DFT results

[PBE] CaMgGe (F-43m, No. 216): direction-averaged hole mass m_h (harmonic mean) = 1.052 m_e
[PBEsol] Ga2PAs (P-4m2) (remark: doubtful): ε_s = 14.1
[revPBE+D3] InAl5P6 (P3m1, No. 156): electron band mass = 0.33 m_e
[LDA] AlB5N6 (R32, No. 155), (0001) plane strained biaxially by +2%, remaining dimensions unchanged: direction-averaged hole mass m_h (harmonic mean) = 0.992 m_e
[rVV10] TaNb3N4 (C2) (remark: doubtful: the k-points may have missed a band edge, or a crossing of bands): direction-averaged hole mass m_h (harmonic mean) = 0.823 m_e
[PET-OMAD-S (machine-learned potential)] Ta2NbSbO10 (Pm, No. 6), uniaxial strain ε = +2% along [100]: atomic volume = 14.0 A^3/atom
[PBEsol] Zr4TaC5 (I4/mmm, No. 139): atomic volume = 12.3 A^3/atom
[LDA] ordered MgSe0.25Te0.75 (P3m1, No. 156), (0001) plane strained biaxially by -1.5%, remaining dimensions unchanged: ε_s = 7.7
[vdW-DF-cx] zirconium molybdate (C2/c, No. 15), under biaxial strain of -1.5% in the (010) plane: atomic volume = 12.9 A^3/atom [expt.: unstrained ZrMo2O8 (C2/c): volume 13.00 Å³/atom (diffraction)]
[PBE+D3(BJ)] P4O3S3 (C2, No. 5) (remark: doubtful): direction-averaged hole mass m_h (harmonic mean) = 1.157 m_e
[PBE] Ti2HfCN2 (P3m1, No. 156): near-Fermi-level density of states (DOS, window half-width ≈ 0.2 eV) = 0.372 states/eV per atom
[MACE-MPA-0 (machine-learned potential)] ordered Zr0.5Hf0.5S2 (P-4m2, No. 115): atomic volume = 20.8 A^3/atom
[PBE+U] Cu4CoO3 (Ima2): unit-cell parameter a = 7.337 Å, cell length b = 5.847 Å, unit-cell edge length c = 10.13 Å
[PBEsol] LiCu (R-3m, No. 166): ΔE_f = 0.02 eV atom⁻¹
[PBEsol] Cd2PF (R-3m, No. 166), at a pressure of 5 GPa: mass density = 7.435 g/cm3, average distance from each atom to its closest neighbor = 2.709 Å, shortest F nearest-neighbour distance = 2.708 Å, longest F bond length in the first coordination shell = 2.708 Å, (V − V_0)/V_0 = -12.88 %
[MACE-MPA-0 (machine-learned potential)] Hf2PtZn (P4mm): stiffness matrix element C44 = 66.22 GPa, Poisson's ratio (Voigt–Reuss–Hill average) = 0.335, longitudinal sound velocity v_l (polycrystalline) = 3.824 km s⁻¹, polycrystalline shear wave velocity = 1.904 km s⁻¹, Θ_D (elastic) = 242.1 K
[MACE-MPA-0 (machine-learned potential)] ordered Ba0.5Sr0.5HfO3 (Amm2, No. 38): Voigt–Reuss–Hill shear modulus = 70.18 GPa, aggregate Young's modulus Y (VRH) = 176.4 GPa, Poisson's ratio (Voigt–Reuss–Hill average) = 0.257, longitudinal sound velocity v_l (polycrystalline) = 5.254 km s⁻¹, polycrystalline shear wave velocity = 3.006 km s⁻¹, Θ_D (elastic) = 407.8 K
[PBE] Ru6MoSi6 (P6/mmm, No. 191), in the unit cell of Co6MoSi6: average distance from each atom to its closest neighbor = 2.345 Å, ⟨d⟩ from the Ru site to its 10 NNs = 2.403 Å
[PET-OMat-S (machine-learned potential)] GeSiCSn (Pm), -0.5% biaxial strain in the (010) plane: atomic volume = 18.8 A^3/atom
[PBEsol] Pt4GeSi3 (Pm): ΔE_f = -0.68 eV atom⁻¹
[LAK] Ta2CrN3 (P-62m, No. 189), at a pressure of 9 GPa: near-Fermi-level density of states (DOS, window half-width ≈ 0.2 eV) = 0.222 states/eV per atom, DOS spin polarization near E_F = 54.99 %, largest atomic spin magnetic moment = 2.137 Bohr magnetons
[PBEsol] Co4B3 (C2/c, No. 15), +3% strain along the [010] axis, no transverse cell relaxation: average distance from each atom to its closest neighbor = 1.958 Å, shortest B nearest-neighbour distance = 1.864 Å, longest B bond length in the first coordination shell = 2.385 Å
[r²SCAN] yttrium niobate (P21, No. 4) (remark: doubtful: it includes the strain energy of another functional's geometry): ΔE_f = -3.32 eV atom⁻¹
[PBE+D3] CaMgF4 (Cmcm): theoretical smallest direct gap = 5.827 eV
[HSE06@PBE] ordered Ge0.5Si0.5O2 (C2221, No. 20), uniaxial strain ε = +2% along [001]: theoretical band gap = 6.14 eV
[r²SCAN+rVV10] ordered Sn1.5Si0.5C (P3m1, No. 156), under biaxial strain of +1.2% in the (0001) plane: relative change in the (0001) interplanar spacing = 0.016 %
[r²SCAN] ordered Sn0.5Ge0.5Se0.5Te0.5 (R3m, No. 160): theoretical band gap = 0.53 eV
[GW (G₀W₀@PBE)] HfZrSnSe6 (P3m1, No. 156): theoretical smallest direct gap = 1.600 eV
[r²SCAN+rVV10] SnZr5N8 (F-43m): theoretical band gap = 1.32 eV
[EAM (force field)] Ti (P6/mmm), -1.6% biaxial strain in the (11-20) plane: softest optical mode frequency at q = 0 (negative if unstable) = -101.8 cm⁻¹
[r²SCAN+rVV10] anti-Ruddlesden–Popper Ca4As2O: bulk modulus K = 64 GPa
[PBE] NiCuAl2 (P4/mmm, No. 123): softest optical mode frequency at q = 0 (negative if unstable) = 145.1 cm⁻¹